Calculated properties

Task: estimate the optB86b-vdW result for AlRh$_{4}$Mg$_{3}$ (P4/mmm).
Answer: computed band gap E$_{g}$ 0.0 eV

Q: What does DFT-LDA give for Hf4GaGe (I422)?
A: The computed band gap E$_{g}$ is 0.0 eV.

Task: estimate the DFT (PBEsol) result for Bi$_{2}$Ag$_{2}$CaBa (C2/m).
Answer: density of states within about 0.4 eV of the Fermi energy 0.120 states/eV per atom

Task: estimate the EAM (force field) result for 2H-Au.
Answer: total energy with respect to the face-centered cubic phase 9.54 meV atom⁻¹

Q: What does HSE12s give for α-IrV (Cmmm)?
A: The density of states within about 0.2 eV of the Fermi energy is 0.126 states/eV per atom.

Task: estimate the DFT (PBEsol) result for PbHf$_{4}$GeAs$_{6}$ (I$\bar{4}$2m).
Answer: V/N 19 Å³/atom

Q: What does DFT (PBEsol) give for HfSnGe2O8 (Imm2)?
A: The incompressibility is 207 GPa.

Q: What does HSE06 hybrid DFT give for CoNi$_{3}$Nb$_{2}$ (R$\bar{3}$m)?
A: The computed band gap E$_{g}$ is 0.0 eV.

Task: estimate the HSE06 hybrid DFT result for GaLaSe$_{2}$ (P2$_{1}$).
Answer: a-axis lattice constant 4.144 Å, lattice constant b 6.906 Å, unit cell dimension c 7.276 Å, density 6.075 g cm⁻³, mean NN distance 2.688 Å and lattice parameter β (conventional cell) 105.8 °

Q: What does DFT (PBEsol) give for Co$_{4}$Zr$_{3}$Ge$_{4}$ (Immm) (-1.6% biaxial strain in the (001) plane)?
A: The lowest zone-centre optic mode frequency (negative when imaginary) is 101.2 cm^-1.

Q: What does DFT (PBEsol) give for SnPbGe3Si3 (Pm) (+1.6% biaxial strain in the (001) plane)?
A: The a-axis lattice constant is 7.284 Å, the lattice constant b is 4.201 Å, the unit cell dimension c is 7.126 Å, the density is 5.110 g cm⁻³, the mean NN distance is 2.501 Å and the shortest bond length from Ge to its first coordination sphere is 2.444 Å.

Task: estimate the DFT (PBEsol) result for Au2HgGeS2Se2 (C2).
Answer: shear sound speed (polycrystalline) 1.050 km/s and elastic Debye temperature θ$_{D}$ 120.7 K

Task: estimate the MS2 result for CuNiTe (F$\bar{4}$3m).
Answer: density of states within about 0.2 eV of the Fermi energy 0.516 states/eV per atom and mean carrier speed at the Fermi energy 6.017 10⁵ m/s

Q: What does TPSS give for GaMg$_{2}$ (P$\bar{6}$2m)?
A: The computed band gap E$_{g}$ is 0.0 eV.

As measured, LaPO4 (P21/c) has a highest zone-centre phonon of 1092 cm⁻¹ (powder, 295 K, infrared absorption).
Task: estimate the SevenNet-l3i5 (machine-learned potential) result for LaPO4 (I41/a) (remark: without LO-TO splitting).
Answer: highest optical phonon frequency at Γ 963 cm^-1

Task: estimate the PET-OMat-S (machine-learned potential) result for GaAu$_{6}$Hf (P4/mmm) (remark: doubtful: it relaxed to a cell whose proportions differ from the given one's by over 8%; without LO-TO splitting).
Answer: highest optical phonon frequency at Γ 130 cm^-1

Q: What does DFT (PBEsol) give for Mg$_{4}$IrPdLa$_{2}$ (Amm2) (on the lattice of La2PdIrIn4)?
A: The density of states within about 0.2 eV of the Fermi energy is 0.681 states/eV per atom.

Q: What does r2SCAN meta-GGA give for Ru$_{2}$TaZr (P4/mmm)?
A: The computed band gap E$_{g}$ is 0.0 eV.

Measurements on unstrained MgCO3 (R-3c) find a thermal conductivity of 7.32 W/(m K) (polycrystal, 99% dense, 308 K, steady state). Measurements on unstrained MgCO3 (magnesite, R-3c) find a thermal conductivity of 5.83 W/(m K) (polycrystal, 298 K) and a thermal conductivity of 5.83 W/(m K).
Task: estimate the r2SCAN meta-GGA result for MgCO$_{3}$ (P321) (-1% uniaxial strain along [0001]).
Answer: lowest zone-centre optic mode frequency (negative when imaginary) 130.4 cm^-1, κ$_{l}$,avg (300 K) 10.70 W/(m K), κ$_{ph}$(300 K) perpendicular to the c axis 11.31 W/(m K), κ$_{ph}$ ∥ c at 300 K 9.467 W/(m K) and isotopically pure lattice thermal conductivity κ$_{pure}$ at 300 K, averaged over x, y and z 10.83 W/(m K)

Q: What does HSE06 hybrid DFT give for Sr3CdC4N8 (R-3m)?
A: The computed band gap E$_{g}$ is 4.2 eV.

Task: estimate the HSE06 hybrid DFT result for NbTaC$_{2}$ (P$\bar{6}$) (remark: doubtful: it includes the strain energy of another functional's geometry).
Answer: enthalpy of formation -0.2 eV atom⁻¹

Task: estimate the Stillinger-Weber (force field) result for Zn$_{3}$CdSe$_{4}$ (R3m) (-1.2% biaxial strain in the (11-20) plane).
Answer: V/N 24 Å³/atom

Q: What does HSE06 hybrid DFT give for W$_{2}$VTi (F$\bar{4}$3m) (remark: without LO-TO splitting)?
A: The highest optical phonon frequency at Γ is 279 cm^-1.

Task: estimate the vdW-DF-cx result for HfNb2S6 (P-31m).
Answer: enthalpy of formation -1.3 eV atom⁻¹

Task: estimate the HSE06 hybrid DFT result for Ga$_{5}$InAs$_{6}$ (Pmm2).
Answer: computed band gap E$_{g}$ 1.1 eV

Q: What does r2SCAN meta-GGA give for Ti2PtLiIn2 (P-6m2) (on the lattice of Ti2PtPdIn2)?
A: The density of states within about 0.2 eV of the Fermi energy is 0.758 states/eV per atom, the intraband plasma frequency ω$_{p}$ (isotropic average) is 3.456 eV, the unscreened plasma energy in the basal plane is 2.015 eV, the c-axis unscreened plasma energy is 5.264 eV, the ⟨ρλ⟩ (orientational average) is 13.69 10⁻¹⁶ Ω m² and the (ρλ)_ab is 36.02 10⁻¹⁶ Ω m².

Task: estimate the DFT-LDA result for ZnRh$_{2}$Hf (P4/mmm) (remark: without LO-TO splitting).
Answer: highest optical phonon frequency at Γ 239 cm^-1

Task: estimate the r2SCAN meta-GGA result for TiHf$_{3}$C$_{2}$N$_{2}$ (Pmm2) (on the lattice of Hf3ZrC2N2).
Answer: λ$_{ep}$ 0.424 and electron mean free path at 300 K 7.247 nm

Task: estimate the PET-MAD-S 1.6 (machine-learned potential) result for Ge$_{2}$BiSbS$_{5}$ (Cm).
Answer: enthalpy of formation -0.3 eV atom⁻¹

Q: What does r2SCAN meta-GGA give for PbCdSr$_{2}$Te$_{4}$ (P2/m)?
A: The average of the 6 shortest interatomic distances from the Cd site is 3.149 Å.

Q: What does SevenNet-0 (machine-learned potential) give for GaCu$_{2}$Rh (P4/mmm)?
A: The polycrystalline shear modulus in the Voigt-Reuss-Hill approximation is 31.43 GPa, the Hill-averaged Young's modulus is 88.49 GPa, the stiffness matrix element C11 is 180.9 GPa, the stiffness matrix element C12 is 164.4 GPa, the stiffness matrix element C13 is 128.1 GPa and the stiffness matrix element C33 is 232.5 GPa.

Task: estimate the HSE12s+SOC result for Ga$_{2}$Ag$_{2}$CaSr (P$\bar{3}$m1) (remark: without LO-TO splitting).
Answer: highest optical phonon frequency at Γ 187 cm^-1